Cu2CdSiTe2S2 (Fmm2, No. 42); DFT (r2SCAN); electron density of states mass: 0.26 m_e; effective density of conduction states at 300 K: 3.3e+18 per cm³; distance to the next conduction band: 1.24 eV; hole mass: 0.67 m_e; hole density of states mass: 1.5 m_e; effective density of valence states at 300 K: 4.4e+19 per cm³
ScZr2Ag (P4mm, No. 99); DFT (r2SCAN); electrons per atom (filled shells, Sc 3d): 1.8; band centre from the Fermi level (filled shells, Sc 3d): -1.20 eV; electrons per atom (filled shells, Zr 4d): 3.1; band centre from the Fermi level (filled shells, Zr 4d): -1.37 eV; electrons per atom (filled shells, Ag 4d): 9.7; band centre from the Fermi level (filled shells, Ag 4d): -5.35 eV
La5AgTe4 (Immm, No. 71); r2SCAN+rVV10; formation energy: -1.49 eV/atom
LaCo2P2 (P4/nmm); DFT (r2SCAN); electrons per atom (filled shells, La 5d): 2.4; electrons per atom (filled shells, La 4f): 0.3; band centre from the Fermi level (filled shells, La 4f): -1.98 eV; electrons per atom (filled shells, Co 3d): 7.9; band centre from the Fermi level (filled shells, Co 3d): -1.78 eV; electrons per atom (filled shells, P 3p): 3.7
YBi2Cu2O4Se2 (I4/mmm); DFT (r2SCAN) (remark: metallic, and in good metals electrons carry most of the heat); bulk over shear modulus: 1.81; longitudinal sound speed: 4.04 km/s; transverse sound speed: 2.28 km/s; mean sound speed: 2.54 km/s; Debye temperature: 294 K; minimum lattice thermal conductivity: 0.73 W/(m K) [measured: Debye temperature = 239 K (from the low-temperature heat capacity, on a polycrystal)]
barium hexafluorotitanate (BaTiF6) (R-3m, No. 166); DFT (r2SCAN); gap slope with pressure: 3.5 meV/GPa; calculated gap slope with log volume: -0.20 eV; calculated least direct gap slope with log volume: -0.36 eV; hydrostatic bulk modulus: 59.0 GPa
CaLaAl (P63/mmc); DFT (r2SCAN); plasmonic quality −ε1/ε2 at 633 nm: 0.10; sunlight absorbed by an opaque piece: 44 %; daylight through a 10 nm film: 25 %; width of hyperbolic range: 0.00 eV; mean interband ε2 from 800 to 2500 nm: 31
La2PdInO6 (P21/c, No. 14); DFT (r2SCAN); quadrupole coupling size (In): 201 MHz; highest NQR line (In): 32.2 MHz
LaPdCuAu (R3m, No. 160); DFT (r2SCAN); resistivity times mean free path along worst axis: 37.4 ×10⁻¹⁶ Ω m²
V5Co (Cmmm, No. 65); DFT (r2SCAN); states at the Fermi level: 0.94 per eV per atom
Na3Ac2NpTe6 (C2/m, No. 12); hybrid DFT (HSE06); calculated least direct gap: 2.16 eV
Rb2Zr3OF12 (R-3m, No. 166); r2SCAN with spin–orbit coupling; valence spin splitting: 0.00 meV; valence spin splitting coefficient α: 0.00 eV Å; conduction spin splitting: 0.00 meV; conduction spin splitting coefficient α: 0.00 eV Å
CsAg2AlF6 (R-3, No. 148); DFT (r2SCAN); electron effective mass: 0.53 m_e
Ba2LaNb5O15 (P4/mbm, No. 127); DFT (r2SCAN); volume: 13.7 Å³/atom
TaNbPt14 (P4/mmm, No. 123); DFT (r2SCAN); states at the Fermi level: 0.78 per eV per atom
C34H22N6O14Zn4 (P-1, No. 2); r2SCAN+rVV10; elastic constant (C11): 76.0 GPa; elastic constant (C12): 41.8 GPa; elastic constant (C13): 43.1 GPa; elastic constant (C22): 67.2 GPa; elastic constant (C23): 41.9 GPa; elastic constant (C33): 53.4 GPa
U2Np3ScP6 (C2/m, No. 12); DFT (r2SCAN); nearest neighbours (Sc–P): 2.76 Å; nearest neighbours (U–P): 2.82 Å; nearest neighbours (Np–P): 2.86 Å
K5CuSb2 (R-3m, No. 166); r2SCAN+rVV10; distance to the next valence band: 0.00 eV
Hf2MoSb (P4/mmm, No. 123); DFT (r2SCAN); interband ε2 (0.5 eV): 23; interband ε2 (0.75 eV): 18; interband ε2 (1 eV): 23; interband ε2 (1.25 eV): 29; interband ε2 (1.5 eV): 22; interband ε2 (2 eV): 20
NaAlB14 (Imma, No. 74); DFT (r2SCAN); mean Bader basin volume (Na): 7.5 Å³; mean Bader basin volume (Al): 3.7 Å³; mean Bader basin volume (B): 8.1 Å³
SrLa7 (Fm-3m, No. 225); DFT (r2SCAN); reflectance (450 nm): 72 %; reflectance (550 nm): 69 %; reflectance (633 nm): 67 %; reflectance (650 nm): 68 %
KV(CO3)(PO4) (P21, No. 4); r2SCAN+U; volume: 13.1 Å³/atom
Na2TmSbSe4 (P2/m); hybrid DFT (HSE06) (remark: 4f levels left out); calculated band gap: 1.75 eV
BaSrInWO6 (C2/c, No. 15); r2SCAN+U; field gradient Vzz (W): 5.62 ×10²¹ V/m²; field gradient's asymmetry (W): 0.37
Ta3Nb3Rh2 (Pmm2, No. 25); DFT (r2SCAN); colour CIELAB (L*): 85; colour CIELAB (a*): -2; colour CIELAB (b*): 0.00; colour CIELAB (C*): 2
V3FeGa2 (Cmmm); DFT (r2SCAN); electrons per atom (filled shells, V 3d): 4.0; band centre from the Fermi level (filled shells, V 3d): -1.82 eV; electrons per atom (filled shells, Fe 3d): 6.6; band centre from the Fermi level (filled shells, Fe 3d): -3.03 eV; electrons per atom (filled shells, Ga 4s): 1.1; band centre from the Fermi level (filled shells, Ga 4s): -7.44 eV
Sc7Ag2Te2 (Imm2); DFT (r2SCAN); electrons per atom (filled shells, Sc 3d): 1.9; band centre from the Fermi level (filled shells, Sc 3d): -1.46 eV; electrons per atom (filled shells, Ag 4d): 9.7; band centre from the Fermi level (filled shells, Ag 4d): -5.56 eV; electrons per atom (filled shells, Te 5s): 1.7; band centre from the Fermi level (filled shells, Te 5s): -12.71 eV
Nb4GeC2Sb (P-6m2); DFT (r2SCAN); shear modulus: 83.8 GPa; Young's modulus: 219 GPa; Poisson ratio: 0.31; density: 8.09 g/cm³; hydrostatic bulk modulus: 190 GPa; universal anisotropy index: 0.94
Cs2RbUSe4 (P2/m); r2SCAN+rVV10; electron density of states mass: 10 m_e; effective density of conduction states at 300 K: 8.3e+20 per cm³; distance to the next conduction band of its spin: 0.00 eV; hole mass: 1.1 m_e; hole density of states mass: 1.1 m_e; effective density of valence states at 300 K: 2.8e+19 per cm³
Sn2OClF (Cmme, No. 67); DFT (r2SCAN); electron effective mass: 0.36 m_e
Hf4Rh3Cu (I4/mmm, No. 139); DFT (r2SCAN); interband ε2 (3 eV): 7.9; interband ε2 (5 eV): 13
TaPd5Al2 (I4/mmm, No. 139); DFT (r2SCAN); mean Bader charge (Ta): 1.54 e; mean Bader charge (Pd): -1.02 e; mean Bader charge (Al): 1.77 e